Computed values

According to PBEsol+SOC, Cr5Ir (space group P4/mmm) (2 GPa) (remark: doubtful: the average over energy may be far from the value at the Fermi level itself, and can even change the other way) has a near-Fermi-level density of states (DOS, window half-width ≈ 0.2 eV) of 1.009 states/eV per atom.

According to HSE06, TiZrTaSe6 (space group P3m1) (+1.5% biaxial strain parallel to (0001)) has a near-Fermi-level density of states (DOS, window half-width ≈ 0.2 eV) of 0.309 states/eV per atom.

At the EAM (force field) level, Zr4FeNi (space group I422) (remark: doubtful: it relaxed to a cell whose proportions differ from the given one's by over 8%) shows a c44 of 53.54 GPa and a Poisson's ratio from the Hill-averaged bulk and shear moduli of 0.365.

According to HSE06, Cd2Zn4S5Te (space group P3) has a theoretical min. direct gap of 2.652 eV.

According to HISS, NiPd2CuSn4 (space group C2/m) has a volume of 19 Å³/atom.

At the LDA level, Sc3O (space group P6_322) shows a near-Fermi-level density of states (DOS, window half-width ≈ 0.2 eV) of 1.475 states/eV per atom.

According to GFN1-xTB (tight binding), NbPtS2Se2 (space group Pm) (at 4 GPa) (remark: doubtful: it relaxed to a cell whose proportions differ from the given one's by over 8%) has a volume of 16 Å³/atom.

According to r2SCAN, Rh4Ni3PtGe4 (space group P-43m) has an a-axis lattice constant of 5.616 Å, a calculated density of 10.06 g cm⁻³, an average nearest-neighbour interatomic distance of 2.417 Å, a shortest center-to-vertex distance in the Pt coordination polyhedron of 2.475 Å and a maximum first-shell Pt–neighbour separation r_max of 2.475 Å.

At the PBEsol level, NiGe3S4 (space group Pmmm) (on the lattice of SnGe3S4) shows an average nearest-neighbour interatomic distance of 2.631 Å and an average Ni-site bond length (6 nearest neighbors) of 2.599 Å.

At the TM level, MgHgGe2P4 (space group I-4) (+2.4% [001] uniaxial strain) shows a hole eff. mass (directional harmonic avg.) of 0.353 m_0, a strain energy per atom of 1.621 meV atom⁻¹ and a stress along the uniaxial loading direction (positive for tension) of 0.926 GPa.

At the PBEsol level, BaHfSb2O8 (space group C2/m) (+1.5% (001) biaxial strain, out-of-plane dimension fixed) shows a theoretical min. direct gap of 2.387 eV.

At the HSE06 level, HfZrIr2Co2Tl2 (space group P-4m2) shows a volume of 17 Å³/atom.

According to HSE06, EuAuP (space group I-4m2) has a ΔE_f of -0.9 eV per atom.

At the LDA level, CeSc2In3 (space group P4/mmm) (with the lattice vectors of CeY2In3) shows a theoretical band gap of 0.0 eV.

According to PBEsol, ZnSiO3 (space group Pnma) has a volume of 8 Å³/atom. Experimentally, ZnSiO3 (C2/c) has a volume of 11.05 Å³/atom (diffraction).

At the rev-vdW-DF2 level, Sn3ZrS3Se5 (space group P3m1) shows a CBM effective mass of 0.47 m_0.

According to r2SCAN+D3(BJ), C5F3BrOS (space group P2_1/c) (remark: doubtful: it relaxed to a cell whose proportions differ from the given one's by over 8%) has a volume of 16 Å³/atom.

According to PBEsol, Fe2SiGe (space group P21) has a ΔE_f of -0.4 eV per atom.

According to r2SCAN+D3(BJ), NaNbS2 (space group P-6m2) (-3% biaxial strain parallel to (0001)) has a strain energy per atom of 22.74 meV atom⁻¹ and an average in-plane normal stress (+ tensile, − compressive) of -7.195 GPa.

According to TM, B2Al4N3As3 (space group P3m1) has a theoretical band gap of 0.0 eV.

At the SevenNet-0 (machine-learned potential) level, Ce2N2Cl5 (space group Cmmm) shows a volume of 30 Å³/atom.

At the PBEsol level, HfSnO4 (space group P-4m2) (at 6 GPa) shows a hole eff. mass (directional harmonic avg.) of 1.513 m_0.

At the HSE06 level, Ta6IrRh (space group Pm-3) shows a lowest ω_opt(Γ) (< 0 if imaginary) of 93.10 cm⁻¹.

At the MGGAC level, Sc2FeC2 (space group C2/m) shows a near-Fermi-level density of states (DOS, window half-width ≈ 0.2 eV) of 0.538 states/eV per atom, an electron spin polarization in an energy window around E_F of -12.81 % and a max. atomic spin moment m_s of 2.092 μ_B.

At the r2SCANh level, rhombohedral Lu6MoO12 (space group R-3) shows a theoretical band gap of 3.3 eV.

According to r2SCAN+rVV10, MoSiO2 (space group P3m1) (at 4 GPa) has a near-Fermi-level density of states (DOS, window half-width ≈ 0.2 eV) of 0.289 states/eV per atom and a mean Fermi velocity ⟨v_F⟩ of 6.086 10⁵ m/s.

According to PBEsol, Ag2HgSnSTe3 (space group Cm) (-1.6% biaxial strain parallel to (010)) has a volume of 30 Å³/atom.

According to PBEsol+DMFT, Mn14CrCo (space group P4/mmm) has a maximum PM-phase persistent d-shell moment of 0.578 μ_B, an instantaneous d-shell moment (maximum over sites) of 2.105 μ_B and a quasiparticle mass enhancement of 1.685.

At the r2SCAN level, MnCu14Ge (space group P4/mmm) shows a near-Fermi-level density of states (DOS, window half-width ≈ 0.4 eV) of 0.314 states/eV per atom, an electron spin polarization in an energy window around E_F of -4.27 %, a G_H of 46.83 GPa, an E_Hill of 127.4 GPa, a c11 of 231.5 GPa and a c12 of 85.38 GPa.

According to LDA, ZrSn2PtSe8 (space group P2/m) (1 GPa) (remark: doubtful: the gap is so narrow that the bands may be crossed or inverted) has a theoretical min. direct gap of 0.317 eV.

According to MS-PBEl, FeTe3 (space group P21/m) has a theoretical band gap of 0.0 eV.

According to PBEsol+D3(BJ), montroydite (mercury monoxide) (space group Pnma) (-0.75% [100] uniaxial strain) (remark: doubtful: it relaxed to a cell whose proportions differ from the given one's by over 8%) has a theoretical min. direct gap of 0.669 eV.